Computed values

CaCo2O4 (Pnma) | DFT-r2SCAN | calculated minimum direct band gap: 1.296 eV
Sb2Al3P2As3 (R3m) | MACE-MPA-0 (machine-learned potential) | formation energy per atom: -0.14 eV per atom
AlBNAs (R3m), -0.75% biaxial strain in the (0001) plane | DFT-PBEsol | lattice strain perpendicular to the (0001) planes: 0.224 %
wurtzite lithium fluoride (P6_3mc), +2% biaxial strain in the (11-20) plane | WC | strain energy: 1.348 meV atom⁻¹ | mean biaxial stress (tension positive): 1.365 GPa
Mg2Pt (P6_222) | SevenNet-l3i5 (machine-learned potential) (remark: without LO-TO splitting) | maximum zone-center phonon frequency (no LO-TO splitting): 261 cm⁻¹
TiReS2Se2 (P-6m2) | MACE-MPA-0 (machine-learned potential) (remark: doubtful: it includes the strain energy of another functional's geometry) | formation energy per atom: -0.61 eV per atom
Sr2ZnWO6 (P21/c) | optB88-vdW (remark: doubtful) | orientationally averaged effective hole mass (harmonic average): 0.837 mₑ
Cu6GaPb (Pmm2), -2% uniaxial strain along [100] | optB88-vdW | volume: 14.4 Å³/atom
calcium lanthanum sulfide (CaLa2S4) (I-42d), +1% biaxial strain in the (001) plane | DFT-PBEsol | a: 8.632 Å | lattice constant c: 8.537 Å | volumetric mass density: 4.658 g cm⁻³ | average nearest-neighbor distance ⟨dNN⟩: 2.883 Å | minimum first-shell coordination distance d_min of La: 2.881 Å | maximum distance from La to its first-shell neighbors: 3.128 Å [lab value: unstrained CaLa2S4 (Th3P4 type, I-43d): density 4.48 g/cm³ (direct density measurement)]
Cu2NbSbO6 (R-3) | AM05 | calculated band gap: 0.39 eV
MoVS4 (P-6m2), +2% uniaxial strain along [1-100], other dimensions held | PBE+D3(BJ) | magnetic moment: 0.13 μB/atom
zinc telluride (ZnTe) (P6_3/mmc) | DFT-PBEsol | average DOS within approximately ±0.2 eV of the Fermi level: 0.279 states/eV per atom | ⟨vF⟩: 5.690 10⁵ m/s
La2Cu2Ag (P4/mbm) | PBE+D3 | compression modulus: 58 GPa
Heusler Rh2CuSn (Fm-3m), +2.4% biaxial strain in the (001) plane | MACE-MPA-0 (machine-learned potential) (remark: without LO-TO splitting) | maximum zone-center phonon frequency (no LO-TO splitting): 181 cm⁻¹
Sr2ZrMnO6 (P4/mmm) | DFT-PBEsol (remark: not the ground state; doubtful: it includes the strain energy of another functional's geometry) | formation energy per atom: -2.95 eV per atom
ScTi3C4 (Cmmm) | TPSS | average DOS within approximately ±0.2 eV of the Fermi level: 0.270 states/eV per atom
MnFe3 (P4/mmm) | DFT-r2SCAN (remark: doubtful: the cell isn't fully relaxed) | volume: 11.5 Å³/atom
ordered In0.5Ga0.5S (R3m), on the lattice of InGaSe2 | PBE+D3(BJ) | calculated minimum direct band gap: 0.537 eV
Rh (P63/mmc) | GFN1-xTB (tight binding) (remark: without LO-TO splitting) | maximum zone-center phonon frequency (no LO-TO splitting): 191 cm⁻¹
RbCuO (I4/mmm), started as I4/mmm | DFT-PBEsol | volume: 21.4 Å³/atom [lab value: volume 22.04 Å³/atom (diffraction)]
V2Ta3C5 (C2/m) | PET-MAD-S 1.6 (machine-learned potential) (remark: without LO-TO splitting) | maximum zone-center phonon frequency (no LO-TO splitting): 665 cm⁻¹
PbCuPF (P4/mmm) | PET-MAD-S 1.6 (machine-learned potential) | volume: 19.1 Å³/atom
ordered Zr0.5Ti0.5Nb2N3 (C2), at 6 GPa | DFT-PBEsol | volume: 10.3 Å³/atom
orthorhombic lanthanum dititanate (Cmc2_1), -1% biaxial strain in the (010) plane | SevenNet-l3i5+D3(BJ) (machine-learned potential) | volume: 12.5 Å³/atom [lab value: unstrained La2Ti2O7 (P21): volume 12.65 Å³/atom (diffraction)]
MgYAuIn (F-43m) | PET-OMat-S (machine-learned potential) | compression modulus: 66 GPa
ordered Hf0.4Ti0.6N (R-3m), -1% uniaxial strain along [0001] | PET-OMAD-S (machine-learned potential) | volume: 10.1 Å³/atom
t-selenium, -1.5% uniaxial strain along [11-20] | HSE06@PBE | calculated minimum direct band gap: 0.994 eV [lab value: unstrained Se (P3221): smallest direct gap 1.95 eV (at an unstated temperature)]
GdScTe2 (R-3m) | SCAN | magnetic moment: 1.78 μB/atom
ScGe2SbS5 (P3m1) | DFT-HSE06 | calculated band gap: 1.08 eV
CoNiGeSi (Pmmm) | rSCAN | average DOS within approximately ±0.2 eV of the Fermi level: 0.534 states/eV per atom | ⟨vF⟩: 4.842 10⁵ m/s
PbP (P4/mmm) | r2SCAN+D3(BJ) | calculated band gap: 0.00 eV
ZnTa2O6 (P42/mnm) | PET-OMat-S (machine-learned potential) (remark: without LO-TO splitting) | maximum zone-center phonon frequency (no LO-TO splitting): 853 cm⁻¹